Calculations on silver gallium ditelluride (AgGaTe<sub>2</sub>) [I-42d] with r2SCAN+rVV10 yield a volume of 30.1 Å³ per atom. As measured, it has a volume of 29.51 Å³/atom (diffraction). Calculations on FeTa<sub>3</sub>S<sub>6</sub>(10-11) surface [P6<sub>3</sub>22] (terminated by S over Ta, S, S, Ta, S and Fe) with r2SCAN yield a work function of 4.51 eV. Calculations on antifluorite distrontium silicide(110) surface (terminated by a half-occupied layer of Sr<sub>2</sub>Si over Sr<sub>2</sub>Si) with r2SCAN yield a filled surface states above valence top of 0.24 eV and a tensile surface stress averaged over directions of 0.6 N/m. With r2SCAN, we obtain for CaCu<sub>5</sub>Al<sub>7</sub>(110) surface [Imm2] (terminated by CaCu<sub>2</sub>Al<sub>2</sub> over Al) a work function of 3.75 eV. Calculations on orthorhombic zinc tantalate(131) surface (terminated by 2 O over O, from the bulk band edges) with HSE06 yield an ionization energy of 8.74 eV. With r2SCAN, we obtain for the (110) surface of AuCu3-type ScIn3 [Pm-3m] (ending in half a plane of In over ScIn) an outer atoms move out from slab middle (In) of -0.10 Å. With r2SCAN, we obtain for the (0001) facet of molybdenum hemicarbide (Mo<sub>2</sub>C) [P-31m] (terminated by C over 3 Mo) a work function of 5.52 eV. When Mo2C (phase not stated) is measured, the work function is 4.74 eV. Calculations on Na on Ca's site in Ca3N2 [R-3c] with r2SCAN with HSE06 band edges yield a unpaired electrons (charge +2) of 1, a unpaired electrons (charge +1) of 0.00, a unpaired electrons (charge 0) of 1 and a unpaired electrons (charge -1) of 0.00. With PBE0, we obtain for Ge replacing Zr in monoclinic zirconium(IV) oxide [P2<sub>1</sub>/c] a transition level above valence band (+1/0) of 0.96 eV and a transition level above valence band (0/-2) of 4.09 eV. Calculations on LaPt<sub>2</sub>Ge<sub>2</sub>(10-1) surface [P2<sub>1</sub>/c] (terminated by a half-occupied layer of Pt over Pt, LaGe, Ge, Ge, LaGe, Pt, 2 Pt and Pt) with r2SCAN yield a surface energy of 1.24 J/m². With r2SCAN+rVV10 with HSE06 band edges, we obtain for Ni on Zr's site in 1T-ZrS2 [P-3m1] (remark: further charges may be stable) a zero phonon line (hole capture at charge -2) of 0.89 eV, a relaxation energy (hole capture at charge -2) of 0.62 eV, a mean phonon energy (hole capture at charge -2) of 24 meV, a lower bound on the Huang Rhys factor (hole capture at charge -2) of 25.7 and a classical barrier to nonradiative capture (hole capture at charge -2) of 0.03 eV. Calculations on interstitial H in ordered CdTe<sub>0.25</sub>Se<sub>0.75</sub> [R3m] (at the defect's most favorable μ limit) with r2SCAN+rVV10 with HSE06 band edges yield a formation energy with Fermi level at valence band top (charge +1) of 1.24 eV, a formation energy with Fermi level at valence band top (charge 0) of 2.14 eV and a formation energy with Fermi level at valence band top (charge -1) of 3.05 eV. With r2SCAN, we obtain for VPd<sub>6</sub>In(101) surface [P4/mmm] (terminated by a half-occupied layer of PdIn over Pd) a moment within spheres of topmost atoms (V) of 1.50 μB. With r2SCAN+rVV10 with HSE06 band edges, we obtain for Cl replacing O in C<sub>8</sub>H<sub>8</sub>O<sub>2</sub> [P2<sub>1</sub>/c] (on the 4e position, fractional coordinates 0.11, 0.05, 0.87) a unpaired electrons (charge +1) of 0.00 and a unpaired electrons (charge 0) of 1. Calculations on Ni on Ag's site in Ag3BO3 [R-3c] with r2SCAN with HSE06 band edges yield a transition level above valence band (+1/0) of 1.34 eV and a transition level below conduction band (+1/0) of 0.87 eV. With r2SCAN+U, we obtain for KNa<sub>2</sub>FeO<sub>3</sub>(001) surface [Pnma] (terminated by 2 Na over O, from the bulk band edges) an ionization energy of 2.01 eV. Calculations on ordered Ga<sub>0.25</sub>Al<sub>0.75</sub>N(210) surface [P-43m] (terminated by a half-occupied layer of Al over a half-occupied layer of N, Al (out of GaAl) and 2 N, from the bulk band edges) with r2SCAN yield an electron affinity of 1.04 eV. Calculations on SrSnTeO<sub>6</sub>(0001) surface [P312] (terminated by a half-occupied layer of Sr over 3 O, from the bulk band edges) with HSE06 yield an electron affinity of 1.38 eV. With r2SCAN, we obtain for the (130) surface of SrYCuSe2S [Cmcm] (ending in Cu over SrS, from the bulk band edges) an ionization energy of 4.27 eV. Calculations on a randomly mixed alloy of Bi<sub>3</sub>SbTe<sub>3</sub> [R-3m] with r2SCAN+rVV10 yield a formation energy of -0.17 eV per atom. With r2SCAN+rVV10 with HSE06 band edges, we obtain for Pb replacing Bi in BiInTeS<sub>2</sub> [P2<sub>1</sub>/m] (at the defect's most favorable μ limit) a formation energy with Fermi level at valence band top (charge +3) of -1.20 eV, a formation energy with Fermi level at valence band top (charge +2) of -0.32 eV, a formation energy with Fermi level at valence band top (charge +1) of 0.09 eV, a formation energy with Fermi level at valence band top (charge 0) of 0.69 eV and a formation energy with Fermi level at valence band top (charge -1) of 1.03 eV. With r2SCAN+rVV10, we obtain for CdICl [P2<sub>1</sub>/m] a formation energy of -1.05 eV per atom. With r2SCAN, we obtain for the (001) surface of BaPdF4 [I4/mcm] (ending in half a plane of Pd over 2 F) an outer atoms move out from slab middle (Pd) of -1.10 Å. With HSE06, we obtain for a randomly mixed alloy of SrW<sub>x</sub>Cr<sub>1−x</sub>O<sub>4</sub> (x = 0.75) [I4<sub>1</sub>/a] a computed band gap with spin-orbit coupling of 4.23 eV. With r2SCAN with HSE06 band edges, we obtain for C on the O site in aluminium tetraoxycarbide (Al<sub>4</sub>CO<sub>4</sub>) [Cmc2<sub>1</sub>] (site 4a: 0 0.2 0.84) a zero phonon line (electron capture at charge 0) of 2.83 eV, a relaxation energy (electron capture at charge 0) of 3.05 eV, a mean phonon energy (electron capture at charge 0) of 46 meV, a lower bound on the Huang Rhys factor (electron capture at charge 0) of 66.4 and a classical barrier to nonradiative capture (electron capture at charge 0) of 0.00 eV. With r2SCAN+rVV10 with HSE06 band edges, we obtain for the Te self-interstitial in Cu<sub>2</sub>SiTe<sub>3</sub> [Cc] (at the defect's most favorable μ limit) (remark: further charges may be stable) a formation energy with Fermi level at valence band top (charge 0) of 2.60 eV and a formation energy with Fermi level at valence band top (charge -2) of 4.12 eV. With HSE06, we obtain for C on O's site next to C on O's site in α-Al2O3 [R-3c] (remark: C_O–C_O(+8) may not be converged; the host may rearrange around C_O–C_O(+8); a level of C_O–C_O may be missing) a net spin moment (charge +8) of 0 μB. With r2SCAN+rVV10, we obtain for the (011) surface of C7H8BNO2 [P212121] (ending in H (out of CH2) over 2 H (out of CH3O), CH, CH, CHO (out of CH3O), 2 H, HO, C, C, CH (out of CH2) and CHB, from the bulk band edges) an ionization energy of 5.78 eV. With r2SCAN, we obtain for the (101) surface of MnFeAl2 [I4/mmm] (ending in half a plane of Mn over Al) a surface energy of 2.02 J/m². With r2SCAN+rVV10 with HSE06 band edges, we obtain for Tb replacing Zn in ordered Mg<sub>0.5</sub>Zn<sub>0.5</sub>Se [I-42d] (remark: further charges may be stable; 4f levels left out) a transition level above valence band (+1/-1) of 2.93 eV and a transition level below conduction band (+1/-1) of 0.13 eV. Calculations on Sc<sub>6</sub>GeTe<sub>3</sub>Se<sub>2</sub>(131) surface [C2/m] (terminated by Sc over Sc<sub>4</sub>GeTe<sub>3</sub>Se<sub>2</sub>) with r2SCAN yield a tensile surface stress averaged over directions of 1.7 N/m. Calculations on Ba<sub>3</sub>Ta<sub>2</sub>O<sub>8</sub>(01-15) surface [R-3m] (terminated by O over 2 O) with r2SCAN yield an outer atoms move out from slab middle (O) of -0.14 Å.